Calculated properties

RuIr in R-3m, (11-20) surface plane, 6.8 Å thick film / PBE / work function: 4.5 eV
LiScTe4 in P21/c, (001) surface plane, 3.5 Å thick film / PBE (remark: doubtful: it includes the strain energy of another functional's geometry) / surface energy: 0.3 J/m²
Hf3TiC2N2 in P4mm, (110) surface plane, 6.8 Å thick film / PBE / mean distance to the nearest neighbour: 2.179 Å / distance between the film's outermost nuclei: 4.733 Å / shortest distance between two atoms: 2.019 Å
ordered Hf0.5Zr0.5C in Pmmn, neutral Zr vacancy (V_Zr), 32-site supercell / PBE / density of states within about 0.4 eV of the Fermi level: 0.251 states/eV per atom
TiIrBr6 in C2, 2D form, 1L / PBE+D3(BJ) / electron affinity: 4.7 eV
CdMnTe2 in P-3m1, (10-10) surface, 11.0 Å film / PBEsol (remark: not the ground state) / work function: 4.9 eV
ordered Cd0.75Zn0.25O in C2/m / PBE+D3 / volume: 13 Å³ per atom
bismoclite (BiOCl) / LDA / calculated smallest direct gap: 2.833 eV [observed: smallest direct gap 3.5 eV (298 K, optical absorption)]
CoNiGeSi in P21/m, (010) surface plane, 9.7 Å thick film / PBE / mean distance to the nearest neighbour: 2.267 Å / distance between the film's outermost nuclei: 8.244 Å / shortest distance between two atoms: 2.203 Å
PtSeTe in P3m1 / rVV10 / density of states within about 0.4 eV of the Fermi level: 0.329 states/eV per atom
InN in F-43m, (110) surface, 3.6 Å film / PBE / mean distance to the nearest neighbour: 2.071 Å / distance between the film's outermost nuclei: 1.824 Å / shortest distance between two atoms: 2.071 Å
ordered In0.5Al0.5Sb in I-42d / PBEsol / energy of formation: -0.1 eV per atom
GaAl2N3 in P3m1, neutral N vacancy (V_N) (next to 1 Al and 3 Ga), 24-atom host supercell, chemical potentials taken from the elemental phases / PBE (remark: doubtful: it includes the strain energy of another functional's geometry) / defect formation energy: 3.4 eV
CdHgSeTe in R3m, In substitutional on Cd (In_Cd), 1 out of 7 / PET-OMat-S (machine-learned potential) / substitution energy: 0.3 eV
HgGeSe2 in Pmn21, (100) surface plane, 9.8 Å thick film / LAK / ionization potential: 5.5 eV
CaMgSi in Pnma, (001) surface, 4.1 Å film / HSE06 / calculated smallest direct gap: 0.761 eV [observed: bulk CaMgSi (Pnma): band gap 0.26 eV (photoemission)]